YbVO4 in I41/amd
functional: LAK
lattice constant a: 7.067 Å
lattice constant c: 6.294 Å
experiment: a = 7.034, c = 6.243 Å (tetragonal)

cesium bismuth bromide Cs3Bi2Br9 in P-3m1
functional: BEEF-vdW
lattice constant a: 8.272 Å
lattice constant c: 10.212 Å
experiment: a = 7.972, c = 9.867 Å (diffraction)

rock-salt SrSe
functional: vdW-DF-cx
lattice constant a: 6.219 Å
experiment: a = 6.23 Å (cF8)

Mn5Si3-type Zr5Si3 in P6_3/mcm
functional: MS2
lattice constant a: 7.974 Å
lattice constant c: 5.550 Å
experiment: a = 7.89, c = 5.56 Å (D8_8)

β-GaS in P63/mmc
functional: PBE
lattice constant a: 3.630 Å
lattice constant c: 17.780 Å
experiment: a = 3.59, c = 15.44 Å (α, hexagonal)

PrAlO3 in R-3c
functional: SCAN
lattice constant a: 5.340 Å
lattice constant c: 12.959 Å
experiment: a = 5.334, c = 12.984 Å (neutron powder diffraction)

gamma-CuTi-type TiAg
functional: r2SCAN+rVV10
lattice constant a: 2.886 Å
lattice constant c: 8.111 Å
experiment: a = 4.11 Å (tP4)

delta-Ni2Si
functional: OFR2
lattice constant a: 4.939 Å
lattice constant b: 3.692 Å
lattice constant c: 6.997 Å
experiment: a = 4.99, b = 3.72, c = 7.03 Å (diffraction, on the paper's own axes)

BiCdO2Cl in P2_1/m
functional: MS2
lattice constant a: 6.105 Å
lattice constant b: 4.170 Å
lattice constant c: 7.559 Å
cell angle β: 99.93 degrees
experiment: a = 7.588, b = 4.14, c = 6.059 Å (293 K, powder X-ray diffraction, on the paper's own axes)

full-Heusler Ru2TiGe
functional: r2SCAN
lattice constant a: 6.050 Å
experiment: a = 6.034 Å (polycrystal, 300 K, powder X-ray diffraction)

Pb2NbO2(SeO3)2Cl in P2_1
functional: r2SCAN0
lattice constant a: 8.665 Å
lattice constant b: 5.403 Å
lattice constant c: 10.762 Å
cell angle β: 112.56 degrees

defect chalcopyrite CdIn2Te4 in I-4
functional: PBEsol
lattice constant a: 6.250 Å
lattice constant c: 12.371 Å
experiment: a = 6.192, c = 12.38 Å (tetragonal)

orpiment (As2S3) in P21/c
functional: PBE
remark: it relaxed far from the starting structure
lattice constant a: 4.660 Å
lattice constant b: 11.146 Å
lattice constant c: 12.220 Å
cell angle β: 112.13 degrees
experiment: a = 4.22, b = 9.57, c = 11.46 Å (monoclinic layered orpiment, powder XRD, on the paper's own axes)

indium vanadium oxide InVO4 in Cmcm
functional: PBE+D3
lattice constant a: 5.782 Å
lattice constant b: 8.551 Å
lattice constant c: 6.674 Å
experiment: a = 5.758, b = 8.53, c = 6.587 Å (powder X-ray diffraction, on the paper's own axes)

9R-BaRuO3 in R-3m
functional: r2SCAN+D3
lattice constant a: 5.747 Å
lattice constant c: 21.490 Å
experiment: a = 5.75, c = 21.6 Å (9R, ceramic)

cubic Y2O3
functional: HSEsol
lattice constant a: 10.511 Å
experiment: a = 10.6 Å (bixbyite, phase in directionally solidified NiO-Y2O3 eutectic, X-ray diffraction)

Na2Ga2GeS6 in Fdd2
functional: PBE+D3
lattice constant a: 12.590 Å
lattice constant b: 22.428 Å
lattice constant c: 7.180 Å
experiment: a = 12.405, b = 22.73, c = 7.274 Å (293 K, diffraction, on the paper's own axes)

Mg48Si34O85(OH)62 in Pm
functional: r2SCAN+D4
lattice constant a: 7.212 Å
lattice constant b: 9.214 Å
lattice constant c: 43.284 Å
cell angle β: 91.20 degrees

ferroelectric Sn2P2S6
functional: PBE0
remark: it relaxed far from the starting structure
lattice constant a: 6.599 Å
lattice constant b: 7.694 Å
lattice constant c: 12.071 Å
cell angle β: 124.16 degrees
experiment: a = 6.529, b = 7.485, c = 11.317 Å (on the paper's own axes)

fluorite-type AuIn2
functional: r2SCAN
lattice constant a: 6.571 Å
experiment: a = 6.51 Å (CaF2 type)

D022 TaAl3
functional: r2SCAN
lattice constant a: 3.833 Å
lattice constant c: 8.494 Å
experiment: a = 3.841, c = 8.54 Å (293 K, diffraction)

potassium oxide K2O2 in Cmce
functional: revTPSS
lattice constant a: 6.756 Å
lattice constant b: 7.030 Å
lattice constant c: 6.476 Å
experiment: a = 6.736, b = 7.001, c = 6.479 Å (diffraction, on the paper's own axes)

chalcopyrite AgAlSe2
functional: HSE06
lattice constant a: 6.011 Å
lattice constant c: 10.982 Å
experiment: a = 5.968 Å

iridium arsenide IrAs3 in Im-3
functional: vdW-DF-cx
lattice constant a: 8.502 Å
experiment: a = 8.467 Å (skutterudite, 298 K)